First-principles data

A sheet of PbTiCl6 (R3) (1 layer) was studied in LDA, where its E_form equals -1.56 eV/atom. Within PBE0@PBE, Zn2SnGeN4 (Pc) is found to have a theoretical energy gap of 2.74 eV. Within r²SCAN+D3(BJ), a neutral missing sulfur atom (VS) in hexagonal MoWS₂Te₂ (P-6m2, No. 187) (24-atom cell) (remark: doubtful) is found to have a net spin magnetisation per cell of 0.244 μB and a largest atomic spin magnetic moment of 0.053 μB. Within PBE, orthorhombic Zr₂SiGe (Pmn2₁, No. 31) (remark: doubtful: it includes the strain energy of another functional's geometry) is found to have an E_form of -0.86 eV/atom. A neutral Zr interstitial in HfZrO4 (P-4m2) (24-atom cell, from the pure elements) was studied in PBE, where its formation energy equals 3.74 eV. Within PET-OMat-S (machine-learned potential), rock-salt yttrium nitride (Fm-3m, No. 225) is found to have a longitudinal sound speed in the polycrystalline material of 7.336 km/s, a polycrystalline transverse sound velocity of 4.526 km/s and a Debye characteristic temperature from elastic data of 606.2 K. In experiments on CuInSe2 (I-42d), the ionisation energy is 5.65 eV (single crystal, (011) face, photoelectron spectroscopy). Within LDA, the (110) surface of chalcopyrite CuInSe2 (I-42d) (6.1 Å film) is found to have an ionisation energy of 5.41 eV. The (110) surface of Ba2S3 (I41md) (4.3 Å film) was studied in PBEsol, where its ionisation energy equals 4.31 eV. Within HSE06@PBE, InNbO4 (P2/c) is found to have a theoretical smallest direct gap of 5.149 eV. Within LDA, the (0001) face of trigonal In₃Ni₂ (P-3m1, No. 164) (10.5 Å film) is found to have a vacuum work function of 4.37 eV. Within SevenNet-l3i5 (machine-learned potential), the (010) surface of IrPtSi2 (P21/m) (3.6 Å film) is found to have a specific surface energy of 1.08 J m-2. Within optB88-vdW, Ti2NbRu3 (Cmmm) (remark: doubtful) is found to have a N(E) within ~0.4 eV of E_F of 0.641 states/eV per atom.